IrPt4 (No. 87), +2% uniaxial strain along [110]; HSE06 (remark: without LO-TO splitting); top zone-centre optical mode 181 1/cm
YMn2O6 (P-31m); SevenNet-0 (machine-learned potential) (remark: without LO-TO splitting); top zone-centre optical mode 660 1/cm
SnGe5C2 (No. 35); LDA (remark: without LO-TO splitting); top zone-centre optical mode 557 1/cm
SiC (No. 24); PET-OMAD-S (machine-learned potential) (remark: without LO-TO splitting); top zone-centre optical mode 943 1/cm [experiment: SiC (3-layer polytype, F-43m): highest zone-centre phonon 795 cm⁻¹ (Raman)]